RuCo4Si10 in R-3m (-1.5% uniaxial strain along [0001]) was studied in LAK, where its density of states within about 0.4 eV of the Fermi level equals 0.353 states/eV per atom.
Within GGA-PBEsol, VTaO5 in I4mm is found to have a lattice constant a of 5.085 Å, a lattice constant c of 9.159 Å, a density of 4.374 g/cm³ and a mean distance to the nearest neighbour of 1.796 Å.
Within PET-OMat-S (machine-learned potential), Ni3Co4Fe in P3m1 is found to have a shear modulus (Hill average) of 84.07 GPa, a Young's modulus (Hill average) of 214.4 GPa, an elastic constant C11 of 301.0 GPa, an elastic constant C12 of 130.7 GPa, an elastic constant C13 of 72.51 GPa and an elastic constant C33 of 283.7 GPa.
rutile GeO2 in P42/mnm was studied in GGA-PBEsol, where its mean electron effective mass equals 0.23 electron masses.
Within r²SCAN, VLi5O4 in Pmn2_1 is found to have a largest spin moment on one atom of 1.760 μB.
Zr2SrBaO6 in Amm2 was studied in GGA-PBE, where its formation energy equals -3.3 eV per atom.
WMo3Se8 in Pmm2 (+2.25% uniaxial strain along [100], other dimensions held) was studied in rev-vdW-DF2, where its calculated band gap equals 0.8 eV.
Within GGA-PBEsol, PNbS4 in I-4 (+2% biaxial strain in the (001) plane, other dimensions held) is found to have a mean distance to the nearest neighbour of 2.170 Å, a shortest distance from P to its first shell of neighbours of 2.141 Å and a longest distance from P to its first shell of neighbours of 2.141 Å.
Sc2AlBi3 in P-6m2 was studied in r2SCAN+rVV10, where its volume equals 27 Å³ per atom.
ZnSiN2 in P3m1 was studied in GLLB-SC, where its mean electron effective mass equals 0.27 electron masses.
Within PBE+D3(BJ), ZrSe2 in Pa-3 is found to have a formation energy of -1.1 eV per atom.
Within rev-vdW-DF2, Cd4YPO4 in P4/mmm (remark: doubtful: the k-mesh, or the interpolation on it, may be too coarse) is found to have a density of states at the Fermi level of 0.013 states/eV per atom.
Within WC, Pt2Co3Re3 in Amm2 (remark: doubtful: it includes the strain energy of another functional's geometry) is found to have a formation energy of 0.0 eV per atom.
Within GGA-PBEsol, Li3MoF6 in Fm-3m (at 15 GPa) is found to have a volume of 10 Å³ per atom.
Within GGA-PBEsol, ZrHfPb2O6 in P4mm is found to have a volume of 14 Å³ per atom.
NiCu4La in Cmmm (-3% biaxial strain in the (001) plane) was studied in GGA-PBEsol, where its lattice constant a equals 4.919 Å, its lattice constant b equals 8.549 Å, its lattice constant c equals 4.095 Å, its density equals 8.714 g/cm³, its mean distance to the nearest neighbour equals 2.530 Å and its shortest distance from Cu to its first shell of neighbours equals 2.459 Å.
Within LDA (VWN), CrAgS2 in R3m is found to have a largest spin moment on one atom of 2.695 μB. In the lab, it shows an ordered moment of 2.66 μB (for Cr, at 1.5 K, by neutron diffraction, on a powder).
Within SCAN, GaScSb2 in P3m1 is found to have a formation energy of -0.3 eV per atom.
PbSn2Si5 in Cmm2 was studied in r²SCAN, where its density of states within about 0.2 eV of the Fermi level equals 0.044 states/eV per atom.
zinc-blende InP in F-43m was studied in GFN1-xTB (tight binding), where its shear modulus (Hill average) equals 26.08 GPa, its Young's modulus (Hill average) equals 69.35 GPa, its elastic constant C11 equals 91.38 GPa, its elastic constant C12 equals 56.17 GPa, its elastic constant C44 equals 33.93 GPa and its Poisson's ratio (Hill average) equals 0.330. In experiments on it, the shear modulus is 34.3 GPa (isotropic average of measured elastic constants), the Young's modulus is 93.8 GPa (zincblende, isotropic polycrystal average), the C11 is 101.1 GPa (zincblende, 300 K), the C12 is 57.6 GPa (cubic ZnS structure), the C44 is 46 GPa (cubic ZnS structure) and the Poisson's ratio is 0.369 (zincblende, 300 K, stress and strain within {111} plane; derived from measured elastic constants, ultrasonic wave velocity).
Within PBEsol0, Hf2SrBaO6 in I-42m (+2% biaxial strain in the (110) plane) is found to have a calculated band gap of 5.8 eV.
Cr2O3 in R-3c (-1% biaxial strain in the (10-10) plane) was studied in WC, where its largest spin moment on one atom equals 2.626 μB. As measured, unstrained Cr2O3 (R-3c) has an ordered moment of 2.76 μB (for Cr, extrapolated to 0 K).
GeSi3O8 in P3 was studied in HSE06@PBE, where its calculated smallest direct gap equals 6.782 eV.
Co2Si in P6_3/mmc (at 6 GPa) was studied in r²SCAN, where its volume equals 10 Å³ per atom. As measured, Co2Si (Pnma) at ambient pressure has a volume of 10.89 Å³/atom (diffraction).
AlGaB2N4 in Cm (-2% biaxial strain in the (100) plane) was studied in HSE06@PBE, where its calculated smallest direct gap equals 5.476 eV.
A 2D form of GeBi2Te4 (+1.6% uniaxial strain in its plane, at right angles to a shortest lattice vector) was studied in GGA-PBE, where its calculated band gap equals 0.9 eV.
Zn2AsBr in P3m1 was studied in GGA-PBEsol, where its volume equals 25 Å³ per atom.
Within CHGNet 0.3.0 (machine-learned potential), CrNiBa2O6 in P4/mmm (remark: doubtful: it relaxed to a cell whose proportions differ from the given one's by over 8%) is found to have a lowest optical phonon at the zone centre (negative if imaginary) of -208.1 cm⁻¹.
AlInGa2Sb4 in P222 was studied in PET-OMat-S (machine-learned potential), where its volume equals 25 Å³ per atom.
Within r²SCAN, Cd2BiCl in P-6m2 is found to have a calculated band gap of 0.0 eV.
Within r²SCAN, δ-TiN is found to have an elastic constant C44 of 180.9 GPa, a Poisson's ratio (Hill average) of 0.223, a longitudinal speed of sound in a polycrystal of 10.31 km/s, a transverse speed of sound in a polycrystal of 6.156 km/s and an elastic Debye temperature of 956.7 K. Experimentally, it has a C44 of 163 GPa (cubic), a Poisson's ratio of 0.222 (ceramic, hot isostatically pressed at 180 MPa, about 99.3% dense, vibrating discs), a longitudinal speed of sound of 9.4 km/s (Brillouin scattering), a transverse speed of sound of 5.72 km/s (Brillouin scattering) and a Debye temperature of 636 K (rock-salt (B1)).
Within GGA-PBE, BaCaVO4 in I4mm (remark: doubtful: it includes the strain energy of another functional's geometry) is found to have a formation energy of -2.8 eV per atom.